Simulation summary

r²SCAN gives WFe<sub>14</sub>Al in P4/mmm, tetragonal a saturation magnetization of 2.07 T and a spin polarization of the density of states at the Fermi level of -31 %.
r²SCAN predicts that SrFe<sub>4</sub>Al<sub>8</sub> in I4/mmm, tetragonal has a saturation magnetization of 0.48 T and a spin polarization of the density of states at the Fermi level of -45 %.
r²SCAN+rVV10 predicts that Y<sub>7</sub>BCl<sub>12</sub> in R-3, rhombohedral has a saturation magnetization of 0.045 T and a spin polarization of the density of states at the Fermi level of 0.0 %.
r²SCAN+U predicts that YMnGaO<sub>5</sub> in Pbam, orthorhombic has a saturation magnetization of 0.40 T.
r²SCAN+rVV10 gives TaMoSe<sub>4</sub> in P-6m2, hexagonal a saturation magnetization of 0.066 T and a spin polarization of the density of states at the Fermi level of -31 %.
r²SCAN predicts that Y<sub>4</sub>CoBi in C2/c, monoclinic has a saturation magnetization of 0.001 T and a spin polarization of the density of states at the Fermi level of 86 %.
r²SCAN+U predicts that CeBiO<sub>2</sub>Cl<sub>2</sub> in P4mm, tetragonal has a saturation magnetization of 0.10 T.
r²SCAN gives PdPt2Ag in R-3m a saturation magnetization of 0.12 T and a spin polarization of the density of states at the Fermi level of -43 %.
r²SCAN gives Sr<sub>2</sub>RhIrO<sub>6</sub> in C2/m, monoclinic a saturation magnetization of 0.19 T and a spin polarization of the density of states at the Fermi level of -88 %.
r²SCAN gives Gd<sub>3</sub>Ru<sub>4</sub>Ge<sub>13</sub> in Pm-3n, cubic a saturation magnetization of 0.22 T and a spin polarization of the density of states at the Fermi level of 4 %.
r²SCAN predicts that Ru<sub>2</sub>ZnGe in P4/mmm, tetragonal has a saturation magnetization of 0.14 T and a spin polarization of the density of states at the Fermi level of -46 %.
r²SCAN gives MgInCr<sub>4</sub>Se<sub>8</sub> in F-43m, cubic a saturation magnetization of 0.47 T and a spin polarization of the density of states at the Fermi level of 91 %.
r²SCAN+U predicts that CoPtRuO<sub>6</sub> in P-31c, trigonal has a saturation magnetization of 0.051 T and a spin polarization of the density of states at the Fermi level of 4 %.
r²SCAN+rVV10 gives CaLa<sub>2</sub>N in P-3m1, trigonal a saturation magnetization of 0.088 T and a spin polarization of the density of states at the Fermi level of -41 %.
r²SCAN+rVV10 predicts that C20H32MnN6O12 in P-1 has a saturation magnetization of 0.092 T.
r²SCAN+U predicts that Cu2InF6 in Pnnm has a saturation magnetization of 0.095 T.
r²SCAN+U predicts that MnMoF<sub>5</sub> in C2/c, monoclinic has a saturation magnetization of 0.23 T.
r²SCAN predicts that Fe<sub>2</sub>Pt<sub>3</sub>Al in Cmmm, orthorhombic has a saturation magnetization of 0.99 T and a spin polarization of the density of states at the Fermi level of -49 %.
r²SCAN predicts that Zr<sub>2</sub>V<sub>17</sub> in R-3m, rhombohedral has a saturation magnetization of 0.050 T and a spin polarization of the density of states at the Fermi level of 2 %.
r²SCAN gives K<sub>5</sub>Hg<sub>3</sub>F<sub>12</sub> in P-62m, hexagonal a saturation magnetization of 0.033 T and a spin polarization of the density of states at the Fermi level of -100 %.
r²SCAN+U gives Ga<sub>3</sub>Pu(BO<sub>3</sub>)<sub>4</sub> in C2, monoclinic a saturation magnetization of 0.30 T.
r²SCAN+U gives rhombohedral CsZn2PuBr8 in R-3, No. 148 a saturation magnetization of 0.14 T.
r²SCAN predicts that Sr3SbO6 in R-3 has a saturation magnetization of 0.070 T and a spin polarization of the density of states at the Fermi level of -100 %.
r²SCAN predicts that ScHf<sub>2</sub>Zn in I4/mmm, tetragonal has a saturation magnetization of 0.017 T and a spin polarization of the density of states at the Fermi level of -16 %.
As measured, SrFe0.5Ni0.5O3 (alloy, Pm-3m) has a saturation moment per atom of 0.36 μB (5 K, SQUID magnetometry). r²SCAN+U gives Sr<sub>2</sub>NiFeO<sub>6</sub> in Fm-3m, cubic a saturation magnetization of 0.49 T and a spin polarization of the density of states at the Fermi level of -21 %.
r²SCAN+rVV10 gives C<sub>8</sub>H<sub>10</sub>FeN<sub>4</sub>O<sub>6</sub>S<sub>2</sub> in P-1, triclinic a saturation magnetization of 0.15 T.
r²SCAN+U predicts that Sr<sub>3</sub>PaV<sub>2</sub>O<sub>9</sub> in P1, triclinic has a saturation magnetization of 0.18 T.
r²SCAN+U gives Co(SO<sub>4</sub>)<sub>2</sub> in P1, triclinic a saturation magnetization of 0.18 T.
r²SCAN+U predicts that NaV<sub>2</sub>O<sub>4</sub> in Pmmn, orthorhombic has a saturation magnetization of 0.42 T.
r²SCAN+U predicts that CuMn<sub>2</sub>F<sub>9</sub> in C2/m, monoclinic has a saturation magnetization of 0.42 T.
r²SCAN predicts that Fe<sub>6</sub>CoPt<sub>5</sub> in Immm, orthorhombic has a saturation magnetization of 1.62 T and a spin polarization of the density of states at the Fermi level of -68 %.
r²SCAN gives Am5Ru2O12 in C2/m a saturation magnetization of 1.11 T and a spin polarization of the density of states at the Fermi level of 100 %.